First-principles data

Formula  Space group  System  Functional  Remark  Result  experiment
K2NiO2  I4/mmm  -3% biaxial strain in the (001) plane, other dimensions held  PBEsol  -  lowest zone-center optical phonon frequency (negative if imaginary) 89.32 cm^-1  -
LaYSc2O6  P4/mmm  -  r2SCAN  -  theoretical band gap 3.06 eV  -
ordered W0.5Mo0.5Se2  -  two-dimensional structure  PBEsol  -  avg. NN distance rNN 2.529 angstrom; vertical height h between the lowest and highest atoms 3.745 angstrom; unit-cell edge length a 3.242 angstrom; lattice parameter b 5.885 angstrom; ⟨dNN⟩ (Se site, 3-fold coordination) 2.554 angstrom  -
SmPd2Zn2  I4/mmm  -  PBE  -  average volume per atom 19.3 Å^3/atom  -
lutetium orthotantalate  Cmc21  10 GPa  r2SCAN  -  unit-cell edge length a 3.796 angstrom; lattice parameter b 14.54 angstrom; unit-cell edge length c 5.249 angstrom; density 9.630 g/cm^3; avg. NN distance rNN 1.970 angstrom; ⟨dNN⟩ (Lu site, 7-fold coordination) 2.317 angstrom  LuTaO4 (phase not stated) at ambient pressure: density = 9.75 g/cm³
Mg3SbBi  P3m1  +1.6% (0001) biaxial strain  PBEsol  without LO-TO splitting  highest optical phonon frequency at Γ 234 cm^-1  -
BST 50/50  P4/mmm  -1.2% strain applied along the [100] axis  PBEsol  -  average volume per atom 12.1 Å^3/atom  -
moissanite-6H (carborundum)  -  +1% (10-10) biaxial strain  PBE  -  theoretical band gap 1.90 eV  unstrained SiC (6H, P63mc): band gap = 3.05 eV (298 K)
Sr2TiNbO6  P4/mmm  -  LDA  -  electronic DOS in a window of about ±0.2 eV centered on the Fermi energy 0.190 states/eV per atom  -
Cr3AgN  P-4m2  -  PET-OMat-S (machine-learned potential)  doubtful  average volume per atom 11.8 Å^3/atom  -
orthorhombic barium titanium oxide  -  +1.5% uniaxial deformation along [001], cell otherwise fixed  PBEsol  -  strain energy 1.566 meV per atom; σ_uniaxial (tensile > 0) 2.932 GPa  -
wurtzite lithium fluoride  -  -  PET-OMAD-S (machine-learned potential)  -  GH 20.80 GPa; Young's modulus E in the Hill approximation 55.31 GPa; elastic stiffness coefficient c11 86.01 GPa; elastic stiffness coefficient c12 44.37 GPa; elastic stiffness coefficient c13 41.13 GPa; elastic stiffness coefficient c33 66.48 GPa  LiF (Fm-3m): shear modulus = 49.1 GPa (298 K, ultrasonic pulse superposition), Young's modulus = 110 GPa
W3Mn3Pt2  P-6m2  -  PBEsol  -  electronic DOS in a window of about ±0.2 eV centered on the Fermi energy 0.947 states/eV per atom  -
B2 NiMn  -  15 GPa  rSCAN  -  electronic DOS in a window of about ±0.2 eV centered on the Fermi energy 0.595 states/eV per atom; avg. Fermi velocity vF 4.229 10⁵ m/s; spin polarization near the Fermi level -48.71 %; maximum spin magnetic moment on a single atom 3.665 μB  -
tin monocarbide  P63mc  12 GPa  PBEsol  -  volumetric strain -7.186 %  -
Hf3SnS8  P-4m2  -  MACE-MPA-0 (machine-learned potential)  without LO-TO splitting  highest optical phonon frequency at Γ 320 cm^-1  -
cubic Laves phase CaPt2  -  -  r2SCAN  -  density 12.71 g/cm^3; avg. NN distance rNN 2.864 angstrom; unit-cell edge length a 7.660 angstrom; ⟨dNN⟩ (Pt site, 6-fold coordination) 2.708 angstrom  a = 7.629 Å (C15 Cu2Mg type)
Co2Ni3Si10  Immm  -  SevenNet-l3i5 (machine-learned potential)  -  bulk modulus 175 GPa  -
Ni2Ge  Pnma  +4.5% shear strain between [010] and [001]  PBE  -  avg. NN distance rNN 2.376 angstrom; shortest bond length from Ge to its first coordination sphere 2.356 angstrom; longest Ge bond length in the first coordination shell 2.823 angstrom  -
Ag2AuCl3  P-3m1  -  PBEsol  -  unit-cell edge length a 3.911 angstrom; unit-cell edge length c 9.138 angstrom; density 7.121 g/cm^3; avg. NN distance rNN 2.721 angstrom  -
Mg3Hg3Zn2Se8  Cmm2  -  r2SCAN  -  lowest zone-center optical phonon frequency (negative if imaginary) 19.65 cm^-1  -
SnGeSb4Te8  C2/m  -0.8% (100) biaxial strain  LDA  -  electronic DOS in a window of about ±0.4 eV centered on the Fermi energy 0.430 states/eV per atom  -
YGaAl2N4  P3m1  -3% uniaxial deformation along [0001], cell otherwise fixed  GW (G₀W₀@PBE)  -  theoretical lowest direct bandgap 3.710 eV  -
TaPt2Si3  Pmc21  -  r2SCAN  -  density 11.88 g/cm^3; avg. NN distance rNN 2.456 angstrom; unit-cell edge length a 3.564 angstrom; lattice parameter b 9.337 angstrom; unit-cell edge length c 5.508 angstrom; ⟨dNN⟩ (Ta site, 10-fold coordination) 2.721 angstrom  -